Formula; Space group; System; Functional; Remark; Result; measured
Ni3 Sn4; C2/m, #12; (1 1 0) facet, 3.9 Å film; optB88-vdW; -; electronic density of states near the Fermi level (within about 0.2 eV) 0.787 states/eV per atom; -
Al1 Ga1 P2; P-4m2, #115; neutral gallium-on-aluminum antisite defect (Ga_Al), 32-atom cell; DFT (PBE); -; "mean outward NN displacement Δr around the defect 0.004 Å; maximum change in position of a host atom 0.004 Å"; -
Mo3 Re1 S8; Pmm2, #25; substitutional arsenic on the sulfur site (As_S) (site 3 of 4), 6.25% As; r2SCAN+D3(BJ); -; "a-axis length 3.174 Å; b-axis length 12.36 Å; c 5.482 Å; ⟨d⟩ from the doped site to its 3 NNs 2.538 Å; ΔV/V (per-atom volumes) 0.664 %"; -
Bi1 S2 Sb3 Te4; Cm, #8; -; SevenNet-l3i5+D3(BJ) (machine-learned potential); -; atomic volume 28.9 Å³ per atom; -
Ag2 Cl5 Na3; Immm, #71; neutral silver monovacancy (V_Ag), 30-atom cell; DFT (PBEsol); -; "mean outward NN displacement Δr around the defect 0.184 Å; maximum change in position of a host atom 0.282 Å"; -
yttrium oxide; R-3c, #167; (0001) facet, 7.6 Å film; optB86b-vdW; -; calculated E_gap 2.33 eV; bulk Y2O3 (cubic, Ia-3): band gap 5.6 eV
Mg4 O8 Si1 Sn1; F-43m, #216; substitutional gallium on the magnesium site (Ga_Mg), 1 in 8; AM05; doubtful: it includes the strain energy of another functional's geometry; ΔE_sub 3.47 eV; -
Ta2O5; Cmmm; (010) surface, 19.7 Å film; r2SCAN meta-GGA; doubtful: it includes the strain energy of another functional's geometry; surface formation energy 0.84 J/m^2; -
La1 O7 Ta1 Y2; Cmcm, #63; -; MACE-MPA-0 (machine-learned potential); -; heat of formation -3.57 eV per atom; -
silicon-III; -; (1 1 0) facet, 7.0 Å film, hydrogen-capped; HSE06 hybrid DFT; -; E_vac − E_VBM 5.10 eV; -
Hf4 S5 Se3; Cm, #8; sheet, 1 layer; PBE+D3(BJ); -; electron affinity 5.15 eV; -
Si2 Sn1; P-3m1, #164; (11-20) facet, 4.1 Å film, hydrogen-capped; HSE06 hybrid DFT; -; electron affinity 2.84 eV; -
Na2TaNbO6; Fm-3m; -; DFT (PBE); doubtful; directionally averaged hole effective mass (harmonic mean) 1.653 m_e; -
Ag1 Al1 S1 Se1; Cc, #9; (0 1 0) facet, 8.2 Å film; DFT (PBE); -; calculated smallest valence-to-conduction band gap at the same k-point 1.890 eV; -
In1 N4 Sc2 Y1; P2/m, #10; neutral scandium-on-yttrium antisite defect (Sc_Y), 32-atom cell, from the pure elements; SevenNet-0 (machine-learned potential); -; defect formation energy -0.41 eV; -
Ge4 Sn1; C2/m, #12; -; DFT (PBEsol); -; atomic volume 25.1 Å³ per atom; -
Bi1 Cu2 Ga1; P-6m2, #187; -; DFT (PBEsol); -; heat of formation 0.06 eV per atom; -
Sb4 Sr3 Zn4; Immm, #71; -; DFT (PBEsol); -; atomic volume 25.5 Å³ per atom; -
lonsdaleite-type tin; -; -; DFT (PBE); -; atomic volume 36.7 Å³ per atom; Sn (I41/amd): volume 27.06 Å³/atom (298 K, diffraction)
magnesium stannide; P-62m, #189; -; DFT-LDA; -; electronic density of states near the Fermi level (within about 0.4 eV) 0.434 states/eV per atom; -
germanium telluride; Pnma, #62; -; DFT (PBE); -; atomic volume 27.5 Å³ per atom; GeTe (Fm-3m): volume 27.16 Å³/atom (diffraction)
In2 N5 Sc3; Immm, #71; -; PET-MAD-S 1.6 (machine-learned potential); without LO-TO splitting; highest optical phonon frequency at Γ 624 cm⁻¹; -
La5 O9 Y1; R3, #146; neutral oxygen monovacancy (V_O) (site 5 of 5), 30-atom cell; DFT (PBEsol); -; "mean outward NN displacement Δr around the defect 0.064 Å; maximum change in position of a host atom 0.162 Å"; -
Cu3Au-type VPt3; -; (1 1 1) facet, 6.8 Å film; DFT (PBEsol); doubtful: it includes the strain energy of another functional's geometry; surface formation energy 2.31 J/m^2; -